Computed values

ScW2C3 (space group R-3m, rhombohedral); r²SCAN; magnetic moment 0.0 μB/atom
K11Bi5O12 (space group P1, triclinic); r²SCAN+rVV10; volume 21 Å³/atom
Sr4GeSiB4O14 (space group P1); r²SCAN; volume 12 Å³/atom
TlBaLaSi3O9 (space group P-1, triclinic); r²SCAN; shear modulus 26 GPa; Young's modulus 69 GPa
SmCuAsO (space group P4/nmm); r²SCAN+rVV10 (remark: 4f moments left out); magnetic moment 0.0 μB/atom
Tl2HgS2 (space group P-1, triclinic); r²SCAN+rVV10; density 7.92 g/cm³; cohesive energy 2.63 eV/atom
MgSi(BO3)2 (space group R-3, rhombohedral); DD-r²SCANH; calculated band gap 10.0 eV
Fe3NiP10S2 (space group P-1, triclinic); PBEsol; shear modulus 116 GPa; Young's modulus 278 GPa
thallium(I) tungstate (space group Pnma, orthorhombic); r²SCAN; hole mass in the heaviest direction 34.25 mₑ; holes' distance to the next band at their edge 0.00 eV; holes' least distance to the next band, among the states near their edge 0.00 eV; distance from the holes' edge to the other spin's 0.00 eV
bismuth triselenide (space group R-3m, rhombohedral); HSE06+D3; formation energy -0.4 eV/atom [experiment: formation enthalpy -139.6 kJ/mol (powder, 298 K, EMF of concentration cells)]
molybdenum dioxydichloride (space group C2/m, monoclinic); r²SCAN with independent particles and HSE06's gap; Abbe number 9.9; spread of the onset of absorption between polarisations 0.31 eV; electronic permittivity by independent particles 4.49; limiting solar efficiency of a film 500 nm thick 2.4 %; absorption coefficient at 589 nm 0.00 per μm
SrLaHfTaO4N2 (space group P21); HSE06; magnetic moment 0.0 μB/atom
NiHf2S4 (space group Fd-3m, cubic); r²SCAN; density 6.79 g/cm³; energy above competing phases 74 meV/atom; states at Fermi level 0.21 per eV per atom
Cs4FeSbO6 (space group Amm2, orthorhombic); r²SCAN+U; formation energy -1.7 eV/atom
CdHfN2 (space group P3m1, trigonal); r²SCAN; bulk modulus 181 GPa
Ba2AuP (space group Fm-3m, cubic), temperature: 300; derived from AMSET without the carriers' screening of phonons (r²SCAN's bands fitted to HSE06's, with spin-orbit coupling), and from the phonons' Boltzmann equation (r²SCAN); peak figure of merit with electrons at 600 K for the lattice scaled from 300 K 1.91
SrMg3SnN4 (space group P42/m, tetragonal), gap: HSE06, wavelength: 193, period: 100, width: 30, height: 150; r²SCAN with the gap of HSE06, with independent particles; film's refractive index n at 193 nm 2.22; film's extinction coefficient k at 193 nm 1.06
CuAu-type copper indium sulfide; r²SCAN; density 4.74 g/cm³; energy above competing phases -42 meV/atom; cohesive energy 3.69 eV/atom [experiment: CuInS2 (chalcopyrite, I-42d): density 4.75 g/cm³]
Ti4SiC3 MAX phase; r²SCAN; shear modulus 161 GPa; Young's modulus 384 GPa
Bi4Te3S3 (space group R3m, rhombohedral); r²SCAN+rVV10; magnetic moment 0.0 μB/atom
Ge4CO6 (space group F-43m, cubic); r²SCAN; density 3.99 g/cm³; energy above competing phases 206 meV/atom; cohesive energy 4.93 eV/atom
SrCdO2 (space group R-3m, rhombohedral); an optimally tuned hybrid with spin-orbit coupling; calculated band gap 3.6 eV
V5MoGeSi (space group Pmm2, orthorhombic); r²SCAN; formation energy -0.4 eV/atom
NaSc3S4 (space group R-3m); r²SCAN+rVV10; density 3.19 g/cm³; energy above competing phases 5 meV/atom; cohesive energy 5.35 eV/atom; states at Fermi level 0.34 per eV per atom